Calculated properties

When Mn2AlB2 MAB phase (space group Cmmm) (-1.2% biaxial strain in the (100) plane) is calculated with optPBE-vdW, the mean atomic volume is 8.9 Å^3/atom. In the lab, unstrained Mn2AlB2 (Cmmm) shows a volume of 9.35 Å³/atom (diffraction).
We ran PET-OMat-S (machine-learned potential) on YMnC (yttrium manganese carbide) (space group P42/mmc, #131) (remark: not the ground state) and found that its mean atomic volume is 16.2 Å^3/atom.
We ran GGA-PBEsol on BaYbCu2Se2F2 (space group P4mm, #99) and found that its mean atomic volume is 17.3 Å^3/atom.
We ran PET-OMAD-S+D3(BJ) (machine-learned potential) on CI3F3Si (space group C2/m, #12) (at 1.5 GPa) and found that its mean atomic volume is 23.5 Å^3/atom.
We ran PET-OMat-S (machine-learned potential) on ordered Hf0.2Zr0.8N (space group I4/mmm, #139) (+0.75% biaxial strain in the (110) plane) and found that its mean atomic volume is 12.2 Å^3/atom.
When ordered In0.6Al0.4Sb0.6As0.4 (space group Cm, #8) (at 0.5 GPa) is calculated with SevenNet-0+D3(BJ) (machine-learned potential), the mean atomic volume is 29.4 Å^3/atom.
When KTlO (potassium thallium oxide) (space group C2/m, #12) is calculated with PET-OMat-S (machine-learned potential), the mean atomic volume is 24.9 Å^3/atom. Experimentally, it has a volume of 23.41 Å³/atom (diffraction).
When the Sc-Ru-Ga compound Sc3Ru2Ga (space group P4/mmm, #123) (+2% biaxial strain in the (001) plane) is calculated with r2SCAN+D3(BJ)-ATM, the mean atomic volume is 17.3 Å^3/atom.
When Zn3N2 (space group R-3c) is calculated with TM, the mean atomic volume is 11.2 Å^3/atom.
When CrB-type YGe (space group Cmcm) is calculated with PET-MAD-S 1.6 (machine-learned potential), the mean atomic volume is 22.9 Å^3/atom.
When the Cu-Au-Sn compound CuAuSn (space group I4/mmm, #139) (+3% biaxial strain in the (001) plane) is calculated with HSE12s, the mean atomic volume is 18.9 Å^3/atom.
When LiCrS2 (lithium chromium sulfide) (space group C2/m, #12) (at 6 GPa) is calculated with GGA-PBEsol, the mean atomic volume is 13.9 Å^3/atom. Experimentally, LiCrS2 (P-3m1) at ambient pressure has a volume of 15.57 Å³/atom (diffraction).